Computed values

formula & symmetry & case & experimental value & theory & remark & result \\
\hline
Bi4SeS & P-3m1 & - & - & r2SCAN+rVV10 & - & enthalpy of formation -0.2 eV atom⁻¹ \\
MoIrNi & P21/m & -0.5% equibiaxial strain in (001) & - & HSEsol & - & electronic DOS in a window of about ±0.2 eV centered on the Fermi energy 0.530 states/eV per atom; elastic strain energy 1.013 meV/atom; average in-plane stress (σxx + σyy)/2 (tensile > 0) -2.399 GPa \\
CsClF6 & R-3 & - & - & DFT (PBEsol) & - & computed lowest direct band-gap energy E_dir 3.407 eV \\
KBiSSe & R3m & ordering with R3m symmetry, 50% of pairs unlike & - & hybrid DFT (HSE06) & - & computed E_gap 1.9 eV \\
NaMnO2 & P2/c & - & NaMnO2 (C2/m): ordered moment 2.92 μB (for Mn) & HLE17 & - & maximum site-projected spin moment 3.801 μ_B \\
YPd5Se & P4/mmm & - & - & BEEF-vdW & - & R at 589 nm 49.23 %; refractive index at 193 nm 1.188; k (193 nm) 1.870 \\
SiO2 & I41/amd & - & - & DFT (PBEsol) & doubtful & hole effective mass (harmonic mean over directions) 2.459 m_0 \\
TiGa7 & Fm-3m & - & - & r2SCAN+D3(BJ)-ATM & - & electronic DOS in a window of about ±0.2 eV centered on the Fermi energy 0.489 states/eV per atom \\
Ga7AlSe5S3 & P3m1 & - & - & HSE06+D3 & - & computed lowest direct band-gap energy E_dir 2.283 eV \\
K2S3 & Cmc21 & under uniaxial strain of +2.4% in the [100] direction & - & SevenNet-0+D3(BJ) (machine-learned potential) & - & elastic strain energy 0.592 meV/atom; uniaxial stress (+ tensile, − compressive) 0.319 GPa \\
BeCu4S5 & R3m & -0.5% equibiaxial strain in (11-20) & - & DFT (PBEsol) & - & electronic DOS in a window of about ±0.2 eV centered on the Fermi energy 0.626 states/eV per atom; elastic strain energy 0.412 meV/atom; average in-plane stress (σxx + σyy)/2 (tensile > 0) -0.663 GPa \\
Sr2Os4GeP3 & Amm2 & P = 9 GPa & - & DFT (r2SCAN) & - & electronic DOS in a window of about ±0.2 eV centered on the Fermi energy 0.339 states/eV per atom \\
LaKSeTe & R3m & - & - & BLYP & - & enthalpy of formation -1.8 eV atom⁻¹ \\
NpMn2 & Fd-3m & - & - & DFT (PBEsol) & doubtful & density 14.55 g cm⁻³; ⟨dNN⟩ 2.549 Å; lattice parameter a 6.816 Å; average distance from the Mn site to its 6 nearest neighbors 2.410 Å \\
MoVPt2Se8 & P2 & - & - & rev-vdW-DF2 & - & electronic DOS in a window of about ±0.4 eV centered on the Fermi energy 0.416 states/eV per atom; spin polarization near the Fermi level -8.19 %; maximum site-projected spin moment 0.614 μ_B \\
BaSr2MgAs2O & I4mm & at the lattice parameters of BaSr2MgSb2O & - & hybrid DFT (HSE06) & - & computed lowest direct band-gap energy E_dir 0.860 eV \\
coffinite (USiO4) & - & - & - & EV93 & - & maximum site-projected spin moment 1.994 μ_B \\
GaBr2 & C2/m & - & - & hybrid DFT (HSE06) & - & computed E_gap 3.4 eV \\
Cs2CaPbBr6 & Fm-3m & - & - & B3LYP & - & computed E_gap 5.0 eV \\
ordered In0.75Al0.25Sb & Pmm2 & - & - & hybrid DFT (HSE06) & - & density 5.321 g cm⁻³; ⟨dNN⟩ 2.753 Å \\
InGaCdO4 & R3m & - & - & r2SCANh & - & computed E_gap 2.0 eV \\
C2H4Sb4 & P21/c & (010) biaxial strain, ε∥ = +2%, ε⊥ = 0 & - & HSE06+D3(BJ) & - & electronic DOS in a window of about ±0.4 eV centered on the Fermi energy 0.119 states/eV per atom \\
MnRh4CuGa2 & P4/mmm & - & - & rMS-RPBEl & - & magnetic moment per atom 0.5 μB per atom \\
CaIrO3-type Ga2O3 & Cmcm & - & Ga2O3 (C2/m): formation enthalpy -1080 kJ/mol (298 K) & DFT (r2SCAN) & - & enthalpy of formation -1.8 eV atom⁻¹ \\
CaPb2Te2Se & Immm & - & - & PET-OMat-S (machine-learned potential) & - & modulus of rigidity (Hill average) 22.23 GPa; Hill Young's modulus EH 56.48 GPa; Voigt-Reuss-Hill Poisson ratio ν_VRH 0.271; isotropic aggregate VP 3.261 km/s; isotropic aggregate VS 1.829 km/s; Debye temperature from elastic constants 189.2 K \\
Cs2KTiF6 & Fm-3m & -2.25% equibiaxial strain in (111) & unstrained Cs2KTiF6 (Fm-3m): volume 18.93 Å³/atom (diffraction) & PET-OMat-S (machine-learned potential) & - & average volume per atom 19 Å3/atom \\
Sr6In2O & Fm-3m & under uniaxial strain of +0.5% in the [111] direction & - & MACE-MPA-0 (machine-learned potential) & - & average volume per atom 34 Å3/atom \\
TiV15 & Pm-3m & - & - & hybrid DFT (HSE06) & - & electronic DOS in a window of about ±0.4 eV centered on the Fermi energy 1.274 states/eV per atom \\
CoB & Pnma & (100) biaxial strain, ε∥ = +1.5%, ε⊥ = 0 & unstrained CoB (Pnma): band gap 0 eV (a metal, no gap) & DFT (r2SCAN) & - & computed E_gap 0.0 eV \\
ZrAuAl & Imma & - & - & WC & doubtful: the average over energy may be far from the value at the Fermi level itself, and can even change the other way & electronic DOS in a window of about ±0.2 eV centered on the Fermi energy 1.134 states/eV per atom \\
C8H6Te2 & P21/c & P = 1.5 GPa & - & rVV10 & - & average volume per atom 12 Å3/atom \\
Ta2NbTe4 & Pm & - & - & PET-MAD-S 1.6 (machine-learned potential) & - & average volume per atom 26 Å3/atom \\